1. GeSi8C (No. 160), at 4 GPa: r²SCAN (remark: without LO-TO splitting) highest zone-center phonon 754 cm-1
2. BN (F-43m), +1% uniaxial strain along [001]: GGA-PBEsol (remark: without LO-TO splitting) highest zone-center phonon 1041 cm-1 [experiment: unstrained BN (zinc blende, F-43m): highest zone-centre phonon 1055 cm⁻¹ (UV Raman)]